Calculated properties

At the PET-MAD-S 1.6 (machine-learned potential) level, cubic Y2AuIr (Fm-3m) shows a cell volume per atom of 21.5 Å^3/atom.
At the r2SCAN+D3(BJ) level, GeCl3 (R-3) (at 4 GPa) shows a cell volume per atom of 23.9 Å^3/atom.
At the MACE-MPA-0 (machine-learned potential) level, orthorhombic Fe2Pd3Ni3 (Pmmm) ((001) plane strained biaxially by -2%) shows a cell volume per atom of 12.8 Å^3/atom.
According to DFT-PBEsol, orthorhombic Pt2Al (Pnma) has a cell volume per atom of 14.4 Å^3/atom.
According to DFT-HSE06, tetragonal SrMoS4 (I41/amd) ((001) plane strained biaxially by +3%) has a cell volume per atom of 30.8 Å^3/atom.
According to MS0, trigonal SrCu2GeSe4 (P3221) (remark: doubtful: the cell isn't fully relaxed) has a cell volume per atom of 24.2 Å^3/atom.
At the PET-MAD-S 1.6 (machine-learned potential) level, trigonal PdTl2F6 (P-3m1) shows a cell volume per atom of 16.0 Å^3/atom.
According to DFT-PBEsol, Ca3Au2AgTl3 (P-62m) (-1.5% biaxial strain in the (0001) plane) has a cell volume per atom of 23.5 Å^3/atom.
At the DFT-PBEsol level, YZnSn (P63/mmc) (+1% biaxial strain in the (0001) plane) shows a cell volume per atom of 21.9 Å^3/atom.
At the DFT-PBEsol level, Ba2YZrO6 (C2/m) (+0.75% biaxial strain in the (010) plane) shows a cell volume per atom of 15.6 Å^3/atom.
According to rev-vdW-DF2, TiP2O6F2 (P-3) (at 1.5 GPa) has a cell volume per atom of 12.5 Å^3/atom.
According to PET-OMAD-S (machine-learned potential), rhombohedral Na2Sb2SeS3 (R-3m) has a cell volume per atom of 23.2 Å^3/atom.
According to DFT-r2SCAN, monoclinic Cu2SiTe3 (Cm) has a cell volume per atom of 26.2 Å^3/atom.
According to DFT-PBEsol, Mg2LuSbO6 (C2/m) has a cell volume per atom of 11.8 Å^3/atom.
According to rev-vdW-DF2, TeI4 (I41/amd) (-2.4% biaxial strain in the (001) plane) has a cell volume per atom of 40.4 Å^3/atom.
According to rigid-ion Morse (force field), orthorhombic Ge2SnSiO8 (Pmmm) has a cell volume per atom of 9.7 Å^3/atom.
According to DFT-PBEsol, tetragonal MoNi4Pd2Zn (P-4m2) has a cell volume per atom of 12.3 Å^3/atom.
According to r2SCAN+D3(BJ), triclinic SnAu2H8 (P-1) (-1.6% [100] uniaxial strain) has a cell volume per atom of 11.0 Å^3/atom.
At the EAM (force field) level, tetragonal Ta4Mo3 (I4/mmm) shows a cell volume per atom of 16.9 Å^3/atom.
Experiment gives unstrained CuGaS2 (I-42d) a volume of 18.75 Å³/atom (diffraction). At the CHGNet 0.3.0 (machine-learned potential) level, chalcopyrite CuGaS2 (I-42d) (-3% [110] uniaxial strain) shows a cell volume per atom of 19.0 Å^3/atom.
At the DFT-HSE06 level, BeZn3Se4 (P-43m) (+3% uniaxial strain along [001]) shows a cell volume per atom of 21.7 Å^3/atom.
According to r2SCAN+D4, rhombohedral Sr3Bi2Se4Te2 (R-3m) has a cell volume per atom of 32.0 Å^3/atom.
At the DFT-PBEsol level, tetragonal PuSi3 (P4/mmm) shows a cell volume per atom of 15.7 Å^3/atom.
According to r2SCAN+SOC, Y2GeC (P63/mmc) has a cell volume per atom of 20.9 Å^3/atom.